Simulation summary

LDA predicts that CuCr₂Te₄ in Fd3̄m (parallel spins) has a volume per atom of 23.0 A^3/atom.

LDA gives ZrV2N in P4/nmm a near-Fermi-level density of states (DOS, window half-width ≈ 0.2 eV) of 0.805 states/eV per atom.

optB88-vdW predicts that CdIn2SiO6 in R3 (+4.5% uniaxial strain along [0001]) has a calculated E_gap of 1.18 eV.

SCAN+rVV10 predicts that In2Al4As5Sb in P3m1 (on the lattice of In2Al4P5Sb) has a conduction-band effective mass of 0.33 m0.

SevenNet-l3i5 (machine-learned potential) gives Mn₂IrCo₂PdGa₂ in P4̄m2 (P = 8 GPa) a volume per atom of 12.7 A^3/atom.

r2SCAN predicts that CrCu₂ZnN in P4/mmm (-4.5% (001) biaxial strain) has a near-Fermi-level density of states (DOS, window half-width ≈ 0.2 eV) of 0.276 states/eV per atom, a spin polarisation near the Fermi level of -9.38 % and a maximum local spin moment of 2.806 μB.

PBEsol predicts that cubic CsPbBr₃ (uniaxial ε_[110] = +1%, ε_⊥ = 0) has a hole effective mass m_h* harmonically averaged over directions of 0.136 m0, an E_strain of 0.360 meV atom⁻¹ and a σ_uniaxial (tensile > 0) of 0.324 GPa. When unstrained CsPbBr3 (Pnma) is measured, the hole mass is 0.24 m_e (single crystal, angle-resolved photoelectron spectroscopy).

rMS-RPBEl predicts that Hf4Pt3Pd in Pm has a volume per atom of 18.4 A^3/atom.

HSE06 predicts that TaNbMo₁₂ in R3̄ (-0.75% (0001) biaxial strain) has a calculated E_gap of 0.00 eV.

rev-vdW-DF2 predicts that NbMoSe4 in R3m (at 1.5 GPa) has a calculated E_gap of 0.00 eV.

HSE06 gives InNbO4 in P2/c (+0.8% uniaxial strain along [100]) a calculated smallest direct gap of 4.936 eV.

r2SCAN gives Mn2Co5Pt in P4mm (+1% biaxial strain in the (110) plane) a net magnetic moment μ of 2.08 Bohr magnetons per atom.

r2SCAN+D3(BJ) predicts that C₄H₁₁NO₂Te in Pmn2₁ has an enthalpy of formation of -0.24 eV per atom.

PBEsol gives SbFeO₃ in R3c (remark: not the ground state) a net magnetic moment μ of 0.95 Bohr magnetons per atom.

PBEsol+DMFT gives VFePd₄ in Cmmm a maximum dynamically screened moment of a d shell in the paramagnetic state of 2.274 μB and a max. instantaneous d moment of 2.614 μB.

PBEsol predicts that SnTe in Pnma (remark: doubtful: the gap is so narrow that the bands may be crossed or inverted) has a calculated E_gap of 0.12 eV. In the lab, SnTe (NaCl type, Fm-3m) shows a band gap of 0.18 eV (at L).